Calculated properties

| formula | space group | case | theory | remark | result | expt. |
|---|---|---|---|---|---|---|
| VMnCo4Ga2 | R-3m | - | DFT (PBEsol) | - | density of states within about 0.4 eV of the Fermi level 0.693 states/eV per atom; spin polarisation near the Fermi level 33.43 %; largest spin moment on one atom 2.837 μB | - |
| BeGeNa2Sb2 | P3m1 | - | DFT (PBEsol) | without LO-TO splitting | highest zone-center phonon frequency 565 cm⁻¹ | - |
| barium digermanide | P6/mmm | - | rVV10+SOC | - | volume 29 Å³ per atom | BaGe2 (I41/amd): volume 27.93 Å³/atom (diffraction) |
| Sc3CoIn2 | P4/mmm | at 5 GPa | TASK | doubtful | largest spin moment on one atom 1.340 μB | - |
| PtAg | R-3m | +1% biaxial strain in the (0001) plane | MS1 | - | density of states within about 0.2 eV of the Fermi level 0.759 states/eV per atom; mean Fermi velocity 4.787 10⁵ m/s; energy relative to the unstrained cell 3.684 meV/atom; mean in-plane stress, positive in tension 3.235 GPa | - |
| dicopper sulfate | P2/c | - | r²SCAN+D3(BJ) | - | mean distance from the Cu site to its first shell of neighbours 1.944 Å | - |
| SrPdP6 | C2/m | - | PET-OMat-S (machine-learned potential) | - | bulk modulus 39 GPa | - |
| HgS3Se2Zn4 | Imm2 | biaxially strained by -1.2% in the (100) plane | PET-OMat-S (machine-learned potential) | - | energy relative to the unstrained cell 2.315 meV/atom; mean in-plane stress, positive in tension -1.370 GPa | - |
| Cd2Hg2STe3 | P3m1 | -1% biaxial strain in the (0001) plane | DFT (r2SCAN) | - | volume 33 Å³ per atom | - |
| CO2 | P42/mnm | - | hybrid DFT (HSE06) | - | calculated smallest direct gap 8.953 eV | - |
| tellurium | C2/c | - | rev-vdW-DF2 | doubtful: the gap is so narrow that the bands may be inverted | mean electron effective mass 0.34 electron masses | Te (P3121): electron mass 0.08 m_e (density-of-states) |
| FeHgO | C2/m | FM state | DFT (PBEsol) | - | volume 16 Å³ per atom | - |
| F6Rb2Ru | P-3m1 | - | DFT (r2SCAN) | - | volume 16 Å³ per atom | - |
| Pd3V2 | I4/mmm | - | BLYP | - | density of states within about 0.2 eV of the Fermi level 1.050 states/eV per atom | - |
| B2Zr3 | P4/mbm | - | DFT (PBEsol) | - | formation energy -0.5 eV per atom | - |
| B3C2Gd2 | Cmmm | uniaxial strain ∥ [001]: +1.5% | PBEsol+U | - | density of states within about 0.2 eV of the Fermi level 0.287 states/eV per atom; spin polarisation near the Fermi level -3.39 %; largest spin moment on one atom 6.921 μB | - |